Simulation summary

| formula | symmetry | system | method | result | experiment |
|---|---|---|---|---|---|
| Ag$_{2}$SiSeTe$_{2}$ | Cmc2$_{1}$, No. 36 | - | DFT-r2SCAN | maximum first-shell bond length around silicon 2.474 Å | - |
| Ba2LuWO6 | I4/mmm | - | DFT-PBEsol | volume 14 Å³ per atom | - |
| hunchunite (Au$_{2}$Pb) | - | -0.5% isotropic strain within the (001) plane | DFT-r2SCAN | volume 22 Å³ per atom | unstrained Au2Pb (Fd-3m): volume 20.75 Å³/atom (diffraction) |
| Ag5Cu3 | P2/m | +1.6% biaxial strain in the (001) plane, other dimensions held | EAM (force field) | total energy per atom referenced to zero strain 6.194 meV per atom; mean biaxial stress (tension positive) 3.896 GPa | - |